inverse perovskite LiSrH<sub>3</sub> (Pm-3m), neutral vacant H site, 40 atoms per supercell, pure elements as reference | PET-OMat-S (machine-learned potential) | formation energy 1.18 eV
LaPd<sub>2</sub>Sb<sub>2</sub> (P4/nmm), substitutional Pb impurity at the Sb site (4-fold site), with 25% lead | WC | density of states within about 0.4 eV of the Fermi energy 0.462 states/eV per atom
ordered InP<sub>0.25</sub>As<sub>0.75</sub> (Pmm2), substitutional Te impurity at the As site (site 1 of 2), 1 of 12 replaced | DFT-PBEsol | ΔE<sub>sub</sub> 0.50 eV
Ta2W2Mo3 (C2/m), (110) surface, 13.1 Å film | DFT-PBEsol | density of states within about 0.2 eV of the Fermi energy 0.687 states/eV per atom
ordered Mg<sub>0.25</sub>Zn<sub>0.75</sub>O(010) surface (Cm), thickness t = 6.6 Å | PET-OMAD-S+D3(BJ) (machine-learned potential) | surface energy σ 1.47 J m⁻²
SrPbTi<sub>2</sub>O<sub>6</sub> (Fm-3m) | DFT-PBEsol | ΔH<sub>f</sub> -2.84 eV atom⁻¹
HgZnSSe (P3m1), (11-20) surface, 6.1 Å film | r2SCAN+D4 | electron affinity 4.05 eV
LiNiO<sub>2</sub> (I4<sub>1</sub>/amd), substitutional Ge impurity at the Ni site, with 25% germanium | PBE+U | density of states within about 0.4 eV of the Fermi energy 0.167 states/eV per atom | spin polarization ratio near the Fermi energy 97.77 % | total spin magnetic moment of the cell 4 μB | highest spin magnetic moment among all atomic sites 1.748 μB
ScInAlN<sub>3</sub>(11-20) surface (P3m1), thickness t = 4.7 Å | revPBE (remark: doubtful: it includes the strain energy of another functional's geometry) | surface energy σ 2.13 J m⁻²
RbBr(110) surface (Pm-3m), thickness t = 16.8 Å | RPBE | electron affinity 1.20 eV
CsCl-type LiPd (Pm-3m) | PET-OMat-S (machine-learned potential) | volume 13.4 A^3/atom; vs experiment: volume 13.31 Å³/atom (diffraction)
epsilon-Cu<sub>3</sub>Sb(100) surface, thickness t = 4.3 Å | DFT-PBE | density of states within about 0.2 eV of the Fermi energy 0.272 states/eV per atom